Computed values

With r²SCAN, we obtain for a (112̄0)-oriented Ca1 Ge2 Mg1 Si2 surface (space group R3m, rhombohedral) (5.8 Å film) a work function of 3.80 eV.
Calculations on a sheet of Ga6TeS2Se3 with r²SCAN (remark: doubtful) yield an electron affinity of 3.63 eV.
Calculations on V(K)[0] in potassium tetrachloropalladate(II) (K₂PdCl₄) (space group P4/mmm, tetragonal) (28-atom cell) with PBEsol yield a net spin moment of the cell of 0.999 μB and a largest spin moment on one atom of 0.134 μB.
Calculations on a (112̄0)-oriented ordered Sn₀.₅Si₀.₅C surface (space group R3m, rhombohedral) (6.7 Å film) with HSE06@PBE yield a theoretical smallest direct gap of 1.212 eV.
With PW91, we obtain for As(Si) (site 6 of 7) in ordered Ge₀.₃Si₀.₇ (space group Cm, monoclinic) (1 in 21) a theoretical gap between filled and empty levels of 0.000 eV.
With HSE06, we obtain for the (001) face of platinum tin sulfide (PtSnS) (space group P2₁3, cubic) (9.2 Å film) a theoretical smallest direct gap of 1.229 eV.
Calculations on the (110) face of indium phosphide (InP) (10.4 Å film) with PBE yield an electron affinity of 4.13 eV. As measured, it has an electron affinity of 4.4 eV ((110) face, derived from the photoelectric threshold).
Calculations on S(Se)[0] in ordered PbS₀.₅Se₀.₅ (space group P3m1, trigonal) (36-atom cell, from the pure elements) with PET-OMAD-S (machine-learned potential) yield a defect formation energy of -0.11 eV.
With PBE+D3(BJ), we obtain for a sheet of MgSn3O4 (space group Pmm2) (1 layer) (remark: doubtful) an ionization energy of 5.32 eV.
With LDA, we obtain for the (001) face of platinum (Pt) (9.9 Å film) a work function of 6.08 eV. Measurements on Pt (Fm-3m) find a work function of 5.36 eV (approximate value).
Calculations on a (100)-oriented ordered Zr₀.₅Ti₀.₅O₂ surface (space group I4̄m2, tetragonal) (3.9 Å film) with PBEsol yield an ionization energy of 7.25 eV.
Calculations on PtPdGeSi (space group P21/m) with PBEsol yield a density of states within about 0.2 eV of the Fermi level of 0.279 states/eV per atom.
With optB88-vdW, we obtain for Au₂AgSn intermetallic (space group Fm3̄m, cubic) a theoretical band gap of 0.00 eV.
Calculations on an ultrathin sheet of arsenic nitride (AsN) (space group Cmc2₁, orthorhombic) (1 layer) with LDA yield an energy of formation of 0.21 eV/atom.
Calculations on ordered ZnGe₀.₅Si₀.₅N₂ (space group Pc, monoclinic) with PBE yield a lattice constant a of 5.159 Å, a lattice constant b of 6.403 Å, a lattice constant c of 5.388 Å, a density of 5.364 g/cm³, a mean distance to the nearest neighbour of 1.860 Å and a β of the conventional cell of 90.01 °.
With LDA, we obtain for an ultrathin sheet of ordered Hf₀.₅Zr₀.₅S₁.₅Te₀.₅ (space group Cm, monoclinic) (3 layers) a density of states within about 0.2 eV of the Fermi level of 0.118 states/eV per atom.
With PBE+D3(BJ), we obtain for an ultrathin sheet of ordered WS₀.₅Se₁.₅ (space group C2/m, monoclinic) (2 layers) a hole mass (harmonic mean over directions) of 1.193 m_e.
Calculations on scandium indium aluminum oxide (ScInAl₂O₆) (space group Imm2, orthorhombic) with LAK (remark: doubtful: it includes the strain energy of another functional's geometry) yield an energy of formation of -3.04 eV/atom.
Calculations on a (010)-oriented ordered Sc₀.₅Al₀.₅N surface (space group Pmmn, orthorhombic) (8.7 Å film) with HSE06 yield a theoretical band gap of 2.34 eV.
Calculations on titanium tantalum molybdenum silicide (Ti₂TaMoSi₄) (space group Pmm2, orthorhombic) with PBEsol yield a volume of 14.7 Å³/atom.
Calculations on In3Ga3Sb2As4 (space group Cm) with LDA yield an energy of formation of -0.18 eV/atom.
Calculations on the (100) face of aluminum antimonide (AlSb) (space group I4̄m2, tetragonal) (10.9 Å film) with SevenNet-l3i5 (machine-learned potential) yield a surface energy of 0.36 J/m2.
With LDA, we obtain for Ge1 In2 Te4 (space group R3̄m, rhombohedral) an energy of formation of -0.21 eV/atom.
With MACE-MPA-0 (machine-learned potential), we obtain for the (110) face of Mn₂ZnAl intermetallic (space group P4/mmm, tetragonal) (5.7 Å film) a surface energy of 1.66 J/m2.
With PBE, we obtain for Nb(Hf)[0] in hafnium niobium nitride (Hf₂NbN₃) (space group Immm, orthorhombic) (30-atom cell) a density of states within about 0.4 eV of the Fermi level of 0.312 states/eV per atom.
Calculations on the (001) face of PtSn₄ intermetallic (space group Ccce, orthorhombic) (6.4 Å film) with LDA yield a mean distance to the nearest neighbour of 2.627 Å, a distance between the film's outermost nuclei of 5.009 Å and a shortest distance between two atoms of 2.603 Å.
Calculations on Sr(Mg) in magnesium osmium hydride (Mg₂OsH₆) (space group Fm3̄m, cubic) (1 in 8) with PBEsol yield a theoretical widest gap near the Fermi level of 3.030 eV and a theoretical gap between filled and empty levels of 3.030 eV.
Calculations on CuPt-ordered InAs₀.₅Sb₀.₅ with PBEsol yield an energy of formation of -0.11 eV/atom.
Calculations on the (110) face of titanium molybdenum silicide (TiMoSi₄) (space group F222, orthorhombic) (8.0 Å film) with PBEsol (remark: doubtful: it includes the strain energy of another functional's geometry) yield a surface energy of 2.71 J/m2.
With PBE, we obtain for rutile vanadium dioxide a volume of 10.0 Å³/atom. Experimentally, VO2 (P42/mnm) has a volume of 9.77 Å³/atom (diffraction).
With MACE-MPA-0 (machine-learned potential), we obtain for As substituting for Ge in orthorhombic NiGe (space group Pnma) (1 in 16) a substitution energy of 0.03 eV.
Calculations on the (111) face of niobium (Nb) (6.6 Å film) with r²SCAN (remark: doubtful: it includes the strain energy of another functional's geometry) yield a surface energy of 2.58 J/m2. Experiment gives Nb (Im-3m) a mean surface energy of 2.1 J/m² (high temperature, near melting point).